Formula, Space group, Case, Theory, Remark, Maximum zone-center phonon frequency (no LO-TO splitting) [cm-1], experiment
Mo2B3, Imm2, -, HSE12s, without LO-TO splitting, 833, -
Be2PbS3, P-3m1, -, PET-MAD-S 1.6 (machine-learned potential), without LO-TO splitting, 474, -
Ta2Ge, I4/mcm, -, PET-OMAD-S (machine-learned potential), without LO-TO splitting, 302, -
Sr2LaNbO6, R-3, -, MACE-MPA-0+D3(BJ) (machine-learned potential), without LO-TO splitting, 733, -
SrZnF5, C2/c, -, DFT (PBEsol), without LO-TO splitting, 556, -
InAlTe3, C2/m, -, rVV10, without LO-TO splitting, 306, -
ordered In0.5Ga0.5At3, C2, -, PET-MAD-S 1.6+D3(BJ) (machine-learned potential), without LO-TO splitting, 162, -
Ti3TaAl4, C2, -, MACE-MPA-0 (machine-learned potential), without LO-TO splitting, 324, -
Ba2PbF6, Immm, "ε_biax = +1.6% in the (010) plane, all other strains zero", DFT (PBEsol), without LO-TO splitting, 297, -
Sn3GeO8, P-4m2, "+2% biaxial strain in the (110) plane, other dimensions held", r2SCAN+D3(BJ)-ATM, without LO-TO splitting, 754, -
MnS2, R-3m, -, rVV10, without LO-TO splitting, 341, "MnS2 (pyrite, Pa-3): highest zone-centre phonon 480 cm⁻¹ (powder, Raman scattering in diamond anvil cell)"
KSrHgP, F-43m, -, PET-MAD-S 1.6 (machine-learned potential), without LO-TO splitting, 161, -
MgCu4Te2Se3, P1, -, PET-OMat-S (machine-learned potential), without LO-TO splitting, 272, -
Na2PtI6, R-3, "ε = +3% along [11-20], all other strain components zero", r2SCAN+D3(BJ), without LO-TO splitting, 176, -
CuC2N3, Cmcm, +1% biaxial strain in the (001) plane, r2SCAN+D3(BJ), without LO-TO splitting, 2402, "unstrained CuC2N3 (Cmcm): highest zone-centre phonon 2294 cm⁻¹ (powder, Raman and infrared spectroscopy)"
Zr5Mo, Cmmm, -, hybrid DFT (HSE06), without LO-TO splitting, 204, -